Computed values

## cubic BAs in F-43m
PBE results
bulk elastic modulus: 133 GPa
lab value: bulk modulus 148 GPa (cubic)

## WMo₂S₆, ultrathin sheet, in-plane ε_xx = ε_yy = +1.2%
TPSS results
reciprocal of the direction-averaged inverse hole effective mass: 2.865 m_0

## TaNb in Pm-3m, at the lattice parameters of TaW
MACE-MPA-0 (machine-learned potential) results
Hill shear modulus: 34.23 GPa
isotropic Young's modulus in the Voigt–Reuss–Hill (VRH) scheme: 98.55 GPa
C11: 345.7 GPa
C12: 233.8 GPa
C44: 24.37 GPa
Poisson's ratio (Voigt–Reuss–Hill average): 0.439

## Cs2InBiBrCl5 in I4mm
PBE0@PBE results
calculated E_gap: 2.53 eV

## SbOBr in Pnma
PET-OMat-S+D3(BJ) (machine-learned potential) results
average volume per atom: 21.0 Å³/atom

## rutile SnO2 in P42/mnm, +2% biaxial strain in the (001) plane, other dimensions held
PBE results
E_strain: 9.345 meV/atom
avg. in-plane stress (+ = tension): 6.122 GPa

## InAl₅Sb₆ in Pmm2
PBEsol results
E_f: -0.11 eV/atom

## cubic ZnS, [001]–[110] shear strain: +1.5%
Stillinger-Weber (force field) results
softest optical mode frequency at q = 0 (negative if unstable): 472.3 cm^-1

## W₃ReS₄Te₄ in Pm
LDA results
density of states N(E) averaged over approximately E_F ± 0.4 eV: 0.362 states/eV per atom

## rutile GeO2 in P42/mnm, -1% biaxial strain in the (001) plane
RPBE results
reciprocal of the direction-averaged inverse hole effective mass: 1.363 m_0
E_strain: 1.690 meV/atom
avg. in-plane stress (+ = tension): -2.634 GPa

## RuCoSi₄ in R-3m
LDA results
remark: doubtful: it includes the strain energy of another functional's geometry
E_f: -0.44 eV/atom

## Ga₂AlPAs₂ in Pm
r2SCAN results
effective mass of electrons: 0.14 m_0

## In2Cu in Fm-3m
PET-OMat-S (machine-learned potential) results
remark: without LO-TO splitting
highest-frequency Γ mode without LO–TO splitting: 139 cm^-1

## GaAlO3 in Cm
PBE results
calculated E_gap: 2.99 eV
lab value: GaAlO3 (alloy, R-3c): band gap 6.45 eV (film, XPS energy-loss onset)

## Y₂InGaN₄ in R3m
PBEsol results
remark: without LO-TO splitting
highest-frequency Γ mode without LO–TO splitting: 588 cm^-1

## Cs2SeBr6 in Fm-3m
HSE06@PBE results
calculated E_gap: 2.54 eV

## W₃MoS₈ in Pmm2, biaxial ε_∥ = -1.5%, (010) plane
PET-OMat-S+D3(BJ) (machine-learned potential) results
average volume per atom: 17.2 Å³/atom

## Pb₂Zn₂SeSTe₂ in P3m1
optB88-vdW+U results
reciprocal of the direction-averaged inverse hole effective mass: 0.515 m_0

## PdNi₃GeSi₃ in Pm
PET-OMat-S (machine-learned potential) results
average volume per atom: 13.2 Å³/atom

## FeCoNi₂ in Pmma
PET-OMat-S (machine-learned potential) results
remark: without LO-TO splitting
highest-frequency Γ mode without LO–TO splitting: 278 cm^-1

## HfZr₃O₈ in Pmm2, biaxial ε_∥ = +1%, (010) plane
PBE results
E_strain: 1.637 meV/atom
avg. in-plane stress (+ = tension): 2.224 GPa

## CuAu-I ordered InGaAs₂ in P-4m2, at 6 gigapascals
HSE06 results
calculated minimum vertical band gap: 1.251 eV
lab value: Ga0.5In0.5As (alloy, F-43m): band gap 0.72 eV (polycrystal, 300 K, direct, n = 5e16 to 2.5e18 cm-3, photoconductivity)

## ScSi₂TaO₈ in I-4m2, uniaxial strain ∥ [001]: +2%, transverse dimensions constant
PBE results
mean nearest-neighbour distance: 1.731 Å
shortest Si nearest-neighbour distance: 1.658 Å
longest Si bond length in the first coordination shell: 1.658 Å

## Ba₂Mn₂As₂O in P6₃/mmc
PET-OMat-S (machine-learned potential) results
remark: not the ground state
bulk elastic modulus: 50 GPa